Computed values

compound & symmetry & case & functional & result & expt. \\
\hline
tetragonal Pd4Se & P-421c & +1.5% [001] uniaxial strain & SevenNet-0 (machine-learned potential) & volume 16.3 Å³/atom & - \\
orthorhombic ordered In0.5Al0.5As & Amm2 & - & GGA-PBEsol & bulk modulus K 80 GPa & - \\
hexagonal Cs2Zn3N2Se & P6/mmm & - & GGA-PBE & volume 30.9 Å³/atom & - \\
trigonal In5GaTe2Se4 & P3m1 & - & PET-OMAD-S+D3(BJ) (machine-learned potential) & volume 28.2 Å³/atom & - \\
monoclinic ordered Hf0.5Ti0.5Si & P21/m & +2.4% (001) biaxial strain, out-of-plane dimension fixed & r²SCAN & calculated E_g 0.00 eV & - \\
Zn4SnGeSi2N8 & P1 & -3% biaxial strain in the (001) plane, other dimensions held & GGA-PBE & mean nearest-neighbour distance 1.825 angstrom; minimum first-shell coordination distance d_min of N 1.717 angstrom; longest N bond length in the first coordination shell 2.062 angstrom & - \\
B11 ZrAg & P4/nmm & - & PET-MAD-S 1.6 (machine-learned potential) & volume 20.1 Å³/atom & volume = 19.85 Å³/atom (diffraction) \\
fcc Ru & - & - & GGA-PBE & elastic stiffness constant C44 240.4 GPa; Poisson's ratio (Voigt–Reuss–Hill average) 0.252; polycrystalline longitudinal sound velocity 6.731 km/s; polycrystalline transverse sound velocity 3.878 km/s; Debye temperature derived from elastic moduli 534.0 K & Ru (P63/mmc): Debye temperature = 600 K (0 K); Ru (hcp, P63/mmc): Poisson's ratio = 0.25, longitudinal speed of sound = 6534 m/s, or 6.534 km/s, transverse speed of sound = 3740 m/s \\
β-Si3N4 & - & - & GGA-PBE & lattice constant a 7.686 angstrom; unit cell dimension c 2.934 angstrom; D_calc 3.104 g/cm3; mean nearest-neighbour distance 1.750 angstrom & a = 7.601, c = 2.906 Å (200 K, diffraction), density = 3170 kg/m³ (β) \\
tetragonal Pb2HfRuO6 & I4mm & - & GGA-PBEsol & volume 13.0 Å³/atom & - \\
tetragonal La2AuZn & P4/mmm & - & GGA-PBE & volume 26.9 Å³/atom & - \\
Al2PAs & P-4m2 & - & HSE06@PBE & calculated E_g 1.89 eV & - \\